Formula	lab value	Theory	Calculated widest band gap in the vicinity of the Fermi level [eV]	Calculated gap between the highest occupied and lowest unoccupied levels [eV]
trirutile MgTa$_2$O$_6$	band gap = 4.28 eV (absorption edge in optical transmission)	PBEsol+SOC	2.843	2.843